formula & symmetry & system & theory & remark & result & lab value \\
\hline
orthorhombic ZnCu$_{2}$SiSe$_{4}$ & - & - & mBJ & - & onset of strong absorption (10 per μm) 2.657 eV; reflectance at 589 nm 25.17 %; refractive index at 589 nm 3.001; extinction coefficient at 589 nm 0.182; refractive index at 193 nm 2.397; extinction coefficient at 193 nm 1.833 & - \\
lead zinc oxide PbZn$_{7}$O$_{8}$ & P3m1 & - & hybrid DFT (HSE06) & - & computed band gap 2.41 eV & - \\
Zn$_{5}$MgSiO$_{8}$ & Immm & - & SevenNet-0 (machine-learned potential) & - & shear modulus (Hill average) 51.11 GPa; Young's modulus (Hill average) 137.0 GPa; Poisson's ratio (Hill average) 0.341; longitudinal speed of sound in a polycrystal 6.243 km/s; transverse speed of sound in a polycrystal 3.070 km/s; elastic Debye temperature 470.9 K & - \\
In4NPBi2 & P3m1 & at 8 GPa & DFT (PBEsol) & doubtful & density of states within about 0.2 eV of the Fermi level 0.370 states/eV per atom & - \\
ZnWO4 & P2/c & - & HSEsol & - & computed smallest direct gap 4.292 eV & - \\
PdNSe$_{2}$F$_{6}$ & Cmmm & - & SevenNet-0 (machine-learned potential) & doubtful: it includes the strain energy of another functional's geometry & formation energy -0.85 eV per atom & - \\
MgZrCoIn intermetallic & F$\bar{4}$3m & lattice fixed to that of MgZrIrIn & DFT (r2SCAN) & - & longitudinal speed of sound in a polycrystal 2.816 km/s; transverse speed of sound in a polycrystal 2.435 km/s; elastic Debye temperature 288.8 K & - \\
AuTl$_{2}$K$_{3}$O$_{2}$Te & P$\bar{4}$m2 & - & HISS & - & electron effective mass 0.51 electron masses & - \\
ZnRhTe & F-43m & on the lattice of MnRhTe & hybrid DFT (HSE06) & - & computed band gap 0.00 eV & - \\
gamma-PdCl$_{2}$ & - & - & rVV10 & - & volume 22.5 Å³ per atom & PdCl2 (Pnnm): volume 23.33 Å³/atom (diffraction) \\
Ti$_{2}$Ir$_{2}$Zn intermetallic & P4/mbm & - & MACE-MPA-0 (machine-learned potential) & - & shear modulus (Hill average) 30.18 GPa; Young's modulus (Hill average) 84.25 GPa; elastic constant C11 149.6 GPa; elastic constant C12 143.8 GPa; elastic constant C13 92.71 GPa; elastic constant C33 265.3 GPa & - \\
Sn5Ge3O8 & P4mm & +2.4% biaxial strain in the (001) plane, other dimensions held & HSE06@PBE & - & computed band gap 1.41 eV & - \\
SrCoMgGa$_{2}$ intermetallic & P4/mmm & - & DFT (PBEsol) & - & volume 20.2 Å³ per atom & - \\
Y$_{6}$Ag$_{4}$AlGa intermetallic & C2/m & +1.6% (010) biaxial strain & DFT-LDA & - & computed band gap 0.00 eV & - \\
AlGaPSb & P3m1 & shear strain of +3.38% between the [0001] and [11$\bar{2}$0] directions & DFT (PBEsol) & - & lowest optical phonon at the zone centre (negative if imaginary) 51.30 cm⁻¹ & - \\
calcium aluminum antimonide CaAl$_{2}$Sb & P4/mmm & lattice fixed to that of CaIn$_{2}$Sb & DFT (r2SCAN) & doubtful & mean Fermi velocity 7.407 10⁵ m/s & - \\
sodium lithium iodide Na$_{4}$LiI$_{5}$ & R$\bar{3}$m & +1% (11$\bar{2}$0) biaxial strain & hybrid DFT (HSE06) & - & computed smallest direct gap 4.640 eV; energy relative to the unstrained cell 0.581 meV/atom; mean in-plane stress, positive in tension 0.287 GPa & - \\
Pt$_{2}$TiS$_{2}$Se$_{4}$ & P$\bar{3}$m1 & - & r²SCAN+D3(BJ) & - & lattice constant a 3.630 Å; lattice constant c 16.45 Å; density 7.236 g/cm³; mean distance to the nearest neighbour 2.486 Å; shortest distance from Pt to its first shell of neighbours 2.490 Å; longest distance from Pt to its first shell of neighbours 2.496 Å & - \\
Ti$_{5}$Mg$_{2}$ intermetallic & C2/m & +0.75% [010] uniaxial strain & DFT (PBEsol) & - & volume 17.6 Å³ per atom & - \\
Mn3Pd & P-4m2 & - & DFT-LDA & - & density of states within about 0.4 eV of the Fermi level 1.168 states/eV per atom; largest spin moment on one atom 2.686 μB & - \\
C$_{4}$H$_{5}$NO$_{4}$S & P$\bar{1}$ & - & r²SCAN+D3(BJ) & - & computed band gap 3.94 eV & - \\
Ag$_{7}$Cu intermetallic & C2/m & - & DFT-LDA & - & density of states within about 0.2 eV of the Fermi level 0.252 states/eV per atom & - \\
Ti2Nb3CrN6 & P3m1 & - & DFT (PBEsol) & - & density 7.236 g/cm³; mean distance to the nearest neighbour 2.113 Å; lattice constant a 3.024 Å; lattice constant c 14.79 Å; mean distance from the Ti site to its 6 nearest neighbours 2.113 Å & - \\
Ca2IrPdZn & Imm2 & - & vdW-DF2 & - & density of states within about 0.2 eV of the Fermi level 0.351 states/eV per atom & - \\